r²SCAN run on intermetallic Y6RhBi2 (P-62m), spin-restricted finished: volume = 28.3 Å³/atom
r²SCAN run on intermetallic BaPd3Ga2 (P6/mmm) finished: volume = 19.3 Å³/atom
r²SCAN+rVV10 run on Sc4CS2 (R-3m) finished: volume = 17.4 Å³/atom
r²SCAN+rVV10 run on strontium hafnium oxide SrHfO3 (Cmcm) finished: volume = 13.6 Å³/atom
r²SCAN+rVV10 run on Cd30OTe24Se6 (Cm), spin-restricted finished: volume = 32.9 Å³/atom
r²SCAN run on potassium terbium palladium oxide KTbPdO3 (C2/m) finished: volume = 14.9 Å³/atom
r²SCAN+rVV10 run on CaFeTeO6 (C2) finished: volume = 12.4 Å³/atom
r²SCAN+rVV10 run on Sc9In6CTe18 (Cm), no spin finished: volume = 29.7 Å³/atom
r²SCAN+rVV10 run on rubidium telluride Rb2Te5 (C2/m) finished: volume = 38.9 Å³/atom
r²SCAN run on thallium nickel sulfide TlNiS (P21/c) finished: volume = 21.5 Å³/atom
HSE06 run on GePN3 (Cc) finished: volume = 12.0 Å³/atom
vdW-DF3-opt2 run on Ta2NbTe6 (P-31m) finished: volume = 26.5 Å³/atom
r²SCAN run on cotunnite-type CaF2 finished: volume = 12.3 Å³/atom; vs expt.: CaF2 (Fm-3m): volume = 13.59 Å³/atom (diffraction)
revTPSS run on intermetallic ScPd15Cu4 (P4/mmm) finished: volume = 14.1 Å³/atom
r²SCAN run on D022 VAl3, spin-restricted finished: volume = 14.4 Å³/atom
r²SCAN+U run on CaMgFe2Ti2(PO4)6 (R3) finished: volume = 12.4 Å³/atom